First-principles data

ordered W0.5Mo0.5Si2 [#74] by SevenNet-0 (machine-learned potential) -> lowest optical-branch frequency at the BZ center (negative for an imaginary mode) 79.29 cm⁻¹
chalcopyrite silver indium selenide, (110) facet, 10.9 Å thick layer by DFT (PBEsol) (remark: doubtful: it includes the strain energy of another functional's geometry) -> E_surf 0.4 J m-2
LuO8ScTa2 [#5], neutral vacant Ta site (VTa) (site 2 of 2), simulation box of 24 atoms by DFT (PBE) -> mean outward relaxation of the nearest neighbours around the defect 0.243 angstrom, maximum atomic displacement in the host lattice 0.280 angstrom
CsCuO2 [Cmcm], Zn substituting for Cu, 25% Zn by DFT (PBEsol) -> net magnetic moment of the simulation cell (spin only) 1 Bohr magnetons, largest on-site spin moment 0.198 Bohr magnetons
wurtzite gallium nitride, (10-10) facet, 11.0 Å thick layer by vdW-DF-cx -> electron affinity (EA) 4.2 eV; vs observed: electron affinity 4.06 eV ((10-10) face, scanning tunnelling spectroscopy in vacuum)
O4Sn3Zn [#25] by PBE+D3(BJ) -> mean atomic volume 17 A^3/atom
GeSi3O8 [Cmmm], neutral Si vacancy (site 2 of 2), 24-atom cell, from the pure elements by DFT (PBEsol) -> defect formation energy 14.2 eV
Ba3Zn3P2TeO14 [P321], Bi substituting for P, 1 in 4 by PW91 -> computed width of the largest electronic gap close to E_F 1.459 eV, computed HOMO-LUMO gap 1.324 eV
TiAlO3 [R-3], (11-20) surface, 9.9 Å film by DFT (PBE) -> electron affinity (EA) 3.6 eV
PdPtSi2 [#31], Pd-site Ni (NiPd), substituted fraction x = 1/8 by SevenNet-l3i5 (machine-learned potential) -> energy of substitution 0.2 eV
Al2GaNi2 [#156] by DFT (PBEsol) -> mean atomic volume 13 A^3/atom
Al4B2GaInP8 [#6] by GFN1-xTB (tight binding) -> B_0 82 GPa
Co2NiSi6 [#139], (100) facet, 5.6 Å thick layer by DFT (PBEsol) -> average nearest-neighbour interatomic distance 2.283 angstrom, slab thickness d between the centres of the outermost atoms 3.766 angstrom, shortest interatomic distance d_min 2.262 angstrom
AlInO3 [#161], (11-20) facet, 10.4 Å thick layer by HSE06@PBE -> ionization potential (IP) 7.9 eV
ordered Sn0.5Si0.5C [#156], Si-site P (PSi) (site 1 of 2), substituted fraction x = 1/8 by DFT (LDA) (remark: doubtful) -> net magnetic moment of the simulation cell (spin only) 0.000 Bohr magnetons, largest on-site spin moment 0.000 Bohr magnetons
magnesium silicide, (110) slab, ~11 Å thick, outermost Mg replaced by Be by SCAN -> E_vac − E_F 5.0 eV